{"formula": "Ag3VSe3S", "sg": "R3m", "case": "(02-21) surface, ending in 3 Ag over Se, from the bulk band edges", "xc": "r²SCAN+rVV10", "ionization energy [eV]": 5.89}
{"formula": "post-perovskite CaPtO₃(1 0 0)", "case": "outermost layer CaPtO₃, subsurface CaPtO₃, from the bulk band edges", "xc": "r2SCAN meta-GGA", "ionization energy [eV]": 4.80}
{"formula": "InAl3Sb4", "sg": "P-43m", "case": "(100) surface, ending in half a plane of InAl over 2 Sb, from the bulk band edges", "xc": "r²SCAN+rVV10", "ionization energy [eV]": 5.00}
{"formula": "ordered Mg₀.₆Hg₀.₄Se(1 0 0)", "sg": "I-4m2, tetragonal", "case": "outermost layer Mg₃Hg₂Se₅, subsurface Mg₃Hg₂Se₅, from the bulk band edges", "xc": "HSE06 hybrid DFT", "ionization energy [eV]": 6.11}
{"formula": "Ba₂YFe₃O₈(1 0 3)", "sg": "P4/mmm, tetragonal", "case": "outermost layer a half layer of O, subsurface O and O, from the bulk band edges", "xc": "r²SCAN+U", "ionization energy [eV]": 4.70}
{"formula": "MgCdSi2P4", "sg": "I-4", "case": "(101) surface, ending in half a plane of P over Mg, from the bulk band edges", "xc": "HSE06 hybrid DFT", "ionization energy [eV]": 5.38}
{"formula": "potassium tetrafluorocuprate(II)", "sg": "Cmce, orthorhombic", "case": "(0 0 1) face, outermost layer F, subsurface K₂CuF₂, from the bulk band edges", "xc": "HSE06 hybrid DFT", "ionization energy [eV]": 7.49}
{"formula": "chalcopyrite magnesium germanium phosphide(0 0 1)", "case": "outermost layer a half layer of P, subsurface MgGe, from the bulk band edges", "xc": "r2SCAN meta-GGA", "ionization energy [eV]": 5.63}
{"formula": "Bi2MgO6", "sg": "P42/mnm", "case": "(100) surface, ending in 3 O over Bi2Mg, from the bulk band edges", "xc": "HSE06 hybrid DFT", "ionization energy [eV]": 9.03}
{"formula": "B1 potassium hydride(1 1 0)", "case": "outermost layer KH, subsurface KH, from the bulk band edges", "xc": "r2SCAN meta-GGA", "ionization energy [eV]": 4.16}
{"formula": "triclinic rubidium niobate(0 0 1)", "case": "outermost layer a half layer of Rb, subsurface Rb and O, from the bulk band edges", "xc": "r2SCAN meta-GGA", "ionization energy [eV]": 4.42}
{"formula": "cobalt sulfarsenide(0 0 1)", "sg": "Pca2₁, orthorhombic", "case": "outermost layer S, subsurface Co, from the bulk band edges", "xc": "r2SCAN meta-GGA", "ionization energy [eV]": 5.66}
{"formula": "BaAg₂SnS₄(0 0 1)", "sg": "I222, orthorhombic", "case": "outermost layer Ag, subsurface 2 S, from the bulk band edges", "xc": "r2SCAN meta-GGA", "ionization energy [eV]": 4.81}
{"formula": "Ba₆Si₂O(0 0 1)", "sg": "P2₁/c, monoclinic", "case": "outermost layer O, subsurface 2 Ba, from the bulk band edges", "xc": "HSE06 hybrid DFT", "ionization energy [eV]": 2.07}
{"formula": "ZnAu2F8", "sg": "P21/c", "case": "(011) surface, ending in F over F, Au, F and F, from the bulk band edges", "xc": "HSE06 hybrid DFT", "ionization energy [eV]": 10.71}
{"formula": "Sr₂Ru₃O₈(1 1 0)", "sg": "C2/m, monoclinic", "case": "outermost layer O, subsurface O and Sr, from the bulk band edges", "xc": "HSE06 hybrid DFT", "ionization energy [eV]": 4.74}
{"formula": "bismuth copper oxyselenide(1 0 1)", "sg": "P4/nmm, tetragonal", "case": "outermost layer Bi, subsurface CuO, from the bulk band edges", "xc": "r2SCAN meta-GGA", "ionization energy [eV]": 3.80}
{"formula": "copper(II) thiocyanate(1 0 1)", "sg": "P-1, triclinic", "case": "outermost layer CuS₂C₂N₂, subsurface CuS₂C₂N₂, from the bulk band edges", "xc": "HSE06 hybrid DFT", "ionization energy [eV]": 7.00}
{"formula": "Na2LiAlF6", "sg": "P21/c", "case": "(001) surface, ending in half a plane of Na over F, from the bulk band edges", "xc": "HSE06 hybrid DFT", "ionization energy [eV]": 9.11}
{"formula": "Ca₃IrO₆(0 0 1)", "sg": "P2₁/c, monoclinic", "case": "outermost layer O, subsurface 2 Ca, from the bulk band edges", "xc": "r2SCAN meta-GGA", "ionization energy [eV]": 4.55}
{"formula": "monoclinic cesium tin chloride(0 1 0)", "case": "outermost layer SnCl, subsurface Cl, Cl and 2 Cs, from the bulk band edges", "xc": "r²SCAN+rVV10", "ionization energy [eV]": 6.25, "measured": "CsSnCl3 (Pm-3m): ionisation energy 6.44 eV (film, UPS aligned with DFT DOS)"}
{"formula": "Y2CuFeO6", "sg": "P21/c", "case": "(11-3) surface, ending in O over 3 O, from the bulk band edges", "xc": "HSE06 hybrid DFT", "ionization energy [eV]": 6.67}
{"formula": "BiN₂F₃(1 0 -4)", "sg": "P2₁/m, monoclinic", "case": "outermost layer 3 F (out of BiN₂F₃), subsurface BiN₂ (out of BiN₂F₃) and BiN₂F₃, from the bulk band edges", "xc": "r²SCAN+rVV10", "ionization energy [eV]": 8.18}
{"formula": "Sb₃AsTe₆(1 0 -1)", "sg": "P2₁/m, monoclinic", "case": "outermost layer Te, subsurface Sb, Te and Sb, from the bulk band edges", "xc": "HSE06 hybrid DFT", "ionization energy [eV]": 4.72}